AlB2-type yttrium diboride (space group P6/mmm, hexagonal)
functional: r²SCAN+rVV10
least plasma energy over polarisations: 4.81 eV
share of sunlight that a flat surface absorbs: 54 %
plasmonic quality −ε1/ε2 at 633 nm: 0.00
reflectance at 633 nm: 36 %
transmittance of daylight through a film 10 nm thick: 48 %
contrast of the reflectance between polarisations at 633 nm: 9 points

SrMg2Ag3 (space group Cmmm)
functional: r2SCAN
formation energy: -0.2 eV/atom

RbGeCl3 (space group P213)
functional: r2SCAN
formation energy: -1.5 eV/atom

Zn4NaP3 (space group P4/mmm, tetragonal)
functional: r2SCAN
electronic permittivity: 9.44

NiLi5N2 (space group P2/m, monoclinic)
functional: r2SCAN
density: 2.43 g/cm³
cohesive energy: 3.18 eV/atom
states at Fermi level: 0.10 per eV per atom

CrHgF8 (space group P-1, triclinic)
functional: r²SCAN+rVV10
magnetic moment: 0.0 μB/atom

platinum monoboride (space group P6_3/mmc, hexagonal)
functional: PBEsol
volume: 11 Å³/atom
measured: volume = 9.91 Å³/atom (diffraction)

AuSe2 (space group Pa-3, cubic)
functional: r2SCAN
computed band gap: 0.0 eV